Computed values

Heusler ZrRu2Sn (under biaxial strain of +0.5% in the (001) plane) was studied in r2SCAN, where its volume equals 16.8 Å³/atom. Within LDA, tetragonal mercury telluride [P42/mnm, No. 136] (under biaxial strain of +1% in the (001) plane) is found to have a volume of 35.9 Å³/atom. When unstrained HgTe (F-43m) is measured, the volume is 33.85 Å³/atom (diffraction). Within MACE-MPA-0 (machine-learned potential), hexagonal Fe3Al2Pb [P-6m2, No. 187] is found to have a volume of 16.9 Å³/atom. InAlBSb3 [Cm] was studied in PET-MAD-S 1.6 (machine-learned potential), where its volume equals 26.7 Å³/atom. Zr2FeAl3 [R-3m] was studied in HSE06 (remark: doubtful), where its volume equals 17.3 Å³/atom. Within SevenNet-l3i5 (machine-learned potential), rhombohedral ordered In0.2Al0.8P0.2As0.8 [R3m, No. 160] (+0.75% [0001] uniaxial strain) is found to have a volume of 24.2 Å³/atom. Within PBEsol, vanadium dioxide(R) is found to have a volume of 9.6 Å³/atom. When VO2 (P42/mnm) is measured, the volume is 9.77 Å³/atom (diffraction). tetragonal NaInS2 [I-42d, No. 122] was studied in HSE06, where its volume equals 26.8 Å³/atom. Experimentally, NaInS2 (R-3m) has a volume of 20.76 Å³/atom (diffraction). Au2B [Pnnm] was studied in vdW-DF-cx, where its volume equals 15.3 Å³/atom. Within mBEEF, cubic ordered TaGe0.25Sn0.75 [P-43m, No. 215] is found to have a volume of 28.4 Å³/atom. W5Ta4 [C2/m] was studied in EAM (force field), where its volume equals 16.7 Å³/atom. Within PET-OMat-S (machine-learned potential), tetragonal Al2CTe [P-4m2, No. 115] is found to have a volume of 19.1 Å³/atom.